WPt6Al6 [No. 8], (001) plane strained biaxially by -1% | DFT (r2SCAN) | average DOS within approximately ±0.4 eV of the Fermi level 0.377 states/eV per atom
KLaSn2O6 [P4/mmm], at 10 GPa | GW (G0W0 from PBE) | calculated Eg 3.33 eV
Mg2SnGeO6 [R3], -0.8% uniaxial strain along [1-100] | DFT (PBEsol) (remark: doubtful) | direction-averaged hole mass mh (harmonic mean) 1.838 m_0
Ba2ZrPbO6 [No. 123] | DFT (PBEsol) (remark: doubtful) | direction-averaged hole mass mh (harmonic mean) 1.034 m_0
Sn5ZnO6 [No. 6] | PBE+D3(BJ) | formation enthalpy -1.30 eV atom⁻¹
ordered In0.75Ga0.25 [No. 65] | WC (remark: doubtful) | mean magnitude of the group velocity on the Fermi surface 10.69 10⁵ m/s
TaAs [No. 109], (001) plane strained biaxially by -0.8% | PET-OMat-S (machine-learned potential) (remark: without LO-TO splitting) | highest Γ-point phonon frequency 259 cm-1; vs measured: TaAs (I41md): highest zone-centre phonon 261 cm⁻¹ (at room temperature, by polarised Raman scattering, on a single crystal)
MnP-type NiSi [Pnma] | DFT (r2SCAN) (remark: without LO-TO splitting) | highest Γ-point phonon frequency 413 cm-1; vs measured: NiSi (Pnma): highest zone-centre phonon 398 cm⁻¹ (film, Raman scattering at room temperature)
ordered AsGa0.75Al0.25N2 [No. 81] | DFT (PBE) | density 5.216 g/cm3 | mean distance to the closest neighbouring atom 1.928 Å | a-axis length 4.388 Å | unit-cell edge length c 10.71 Å | mean As-site bond distance (CN = 4) 2.193 Å
Ag3Cu3N2 [No. 115], uniaxial [110] strain of +1.5%, laterally clamped | DFT (PBE) | mean distance to the closest neighbouring atom 2.016 Å | minimum distance from Cu to its nearest neighbors 1.899 Å | first-shell Cu bond distance (max.) 2.062 Å
ordered Mg0.75Zn0.25O [No. 221] | WC | calculated min. direct gap 3.104 eV
Nd2Co14Sn3 [No. 160] | DFT (PBE) | a-axis length 8.762 Å | unit-cell edge length c 12.59 Å
Co3Ni5Si8 [No. 6], uniaxial strain ∥ [001]: +1% | GFN1-xTB (tight binding) | strain-induced change in total energy 0.433 meV atom⁻¹ | uniaxial stress (+ tensile, − compressive) 1.078 GPa
InBi [No. 129], uniaxial strain ∥ [001]: -2.4% | DFT (PBE) | average transverse strain 0.675 %
HfSSe, isolated sheet, isotropic in-plane strain of -1% | DFT (r2SCAN) | conduction band minimum below the vacuum level 4.96 eV
ordered WS1.25Te0.75 [No. 6], under 2 GPa | HSE06@PBE (remark: doubtful: the step to a band edge, which was taken from another method's bands, may not hold here) | calculated min. direct gap 1.054 eV
tetrataenite (NiFe) | DFT (LDA) | magnetic moment 1.60 μ_B/atom; vs measured: Fe0.5Ni0.5 (alloy, Fm-3m): saturation moment per atom 1.69 μB (experimental value quoted from Swartzendruber et al.)
ordered AlAs0.5Sb0.5 [No. 115] | vdW-DF-cx | C13 44.00 GPa | C33 88.59 GPa | C44 41.24 GPa | ν (Hill average) 0.268 | Vickers hardness predicted by an empirical model 4.905 GPa | polycrystalline longitudinal elastic wave velocity vl 5.108 km/s
Pr2O3 [No. 164] | DFT (PBEsol) | volume per atom 14.5 Å³/atom; vs measured: Pr2O3 (P321): volume 15.40 Å³/atom (diffraction)
BaPbZr2O6 [No. 123] | PBE0@PBE | calculated min. direct gap 5.460 eV
MAX-phase Ti2GaC | PET-OMAD-S (machine-learned potential) | volume per atom 13.3 Å³/atom
TaPtSe4 [No. 10], under 6 GPa | optB88-vdW | volume per atom 20.9 Å³/atom
B2 NiAl, uniaxial strain ∥ [111]: -2% | DFT (PBE) (remark: without LO-TO splitting) | highest Γ-point phonon frequency 325 cm-1
Sn2TeSSe2, sheet, +1.5% biaxial strain in its plane | DFT (PBE) | mean distance to the closest neighbouring atom 2.739 Å | out-of-plane distance between the outermost atoms 3.463 Å | minimum distance from Se to its nearest neighbors 2.747 Å | first-shell Se bond distance (max.) 2.788 Å